formula & space group & case & functional & remark & result & measured \\
\hline
Ga$_2$AlAs$_3$ & Cm & - & DFT (PBEsol) & - & ⟨d$_{NN}$⟩ (As site, 4-fold coordination) 2.455 angstrom & - \\
KLaHf$_2$O$_6$ & P4/mmm & - & DFT (r2SCAN) & - & length of lattice vector a 4.091 angstrom; lattice parameter c 8.268 angstrom; ρ$_{calc}$ 7.572 g cm⁻³; average distance from each atom to its closest neighbor 2.210 angstrom & - \\
ScInAlN3 & P3m1 & - & MACE-MPA-0 (machine-learned potential) & - & G$_{VRH}$ 109.4 GPa; E$_{VRH}$ 278.7 GPa; elastic stiffness coefficient c$_{11}$ 376.1 GPa; elastic stiffness coefficient c$_{12}$ 145.1 GPa; elastic stiffness coefficient c$_{13}$ 102.0 GPa; elastic stiffness coefficient c$_{33}$ 395.1 GPa & - \\
Al$_2$SiO$_5$ & Cmcm & - & DFT (PBEsol) & - & calculated E$_g$ (direct) 5.591 eV & Al2SiO5 (Pnma): band gap = 9.1 eV (single crystal, XPS valence edge plus core-level electron energy loss onset) \\
CdZnSi$_2$S$_6$ & R3 & +3.38% [11$\bar{2}$0]/[1$\bar{1}$00] shear strain & GLLB-SC & - & m$_h$* (harmonic average over directions) 0.587 m_e & - \\
LiCuH$_2$ & I$\bar{4}$2d & - & r2SCAN+D3(BJ) & doubtful: it includes the strain energy of another functional's geometry & E$_f$ -0.2 eV atom⁻¹ & - \\
Si$_3$P$_4$ & I$\bar{4}$3d & - & PET-OMat-S (machine-learned potential) & - & volume per atom 19 Å³ per atom & - \\
W$_2$Mo$_2$SeTe$_7$ & Pm & - & HSE06@PBE & - & calculated band gap 1.1 eV & - \\